Mg2MnLa [P4/mmm, no. 123] (on the lattice of LaMnAl2) was studied in PBEsol, where its mean density of states in a window of roughly ±0.2 eV centred on EF equals 0.986 states/eV per atom, its average electron speed at the Fermi level equals 3.495 10⁵ m/s, its electron spin polarization in an energy window around EF equals -24.86 % and its largest local magnetic moment (spin contribution) equals 2.733 μB.
Al3Ga2InP6 [Cm, no. 8] (+1.6% uniaxial strain along [001]) was studied in PBEsol+D3, where its calculated lowest direct bandgap equals 1.627 eV.
Within PBE+D3(BJ), AlAgH4 [I41/a, no. 88] (on the lattice of NaAlH4) is found to have a lowest zone-center optical phonon frequency (negative if imaginary) of -80.97 cm⁻¹.
Within PBE, γ-Li3AsO4 [Pnma] (+0.75% biaxial strain in the (001) plane) (remark: doubtful: the differences between the cells may be largely numerical noise or rounding) is found to have an electron effective mass m* of 0.62 mₑ.
Within PET-OMAD-S (machine-learned potential), W3Ag [P2/m] (+3% biaxial strain in the (010) plane) is found to have an E_strained − E_unstrained of 34.27 meV/atom and an average in-plane stress (tensile positive) of 10.75 GPa.
Ta3CP2 [R32, no. 155] was studied in r2SCAN, where its mean density of states in a window of roughly ±0.2 eV centred on EF equals 0.634 states/eV per atom.
NbLi2PO6 [R3, no. 146] was studied in PBEsol, where its electron effective mass m* equals 1.73 mₑ.
Within PW91, defect chalcopyrite CdGa2Se4 [I-4] is found to have an average volume per atom of 26.7 Å^3/atom. When it is measured, the volume is 25.28 Å³/atom (diffraction).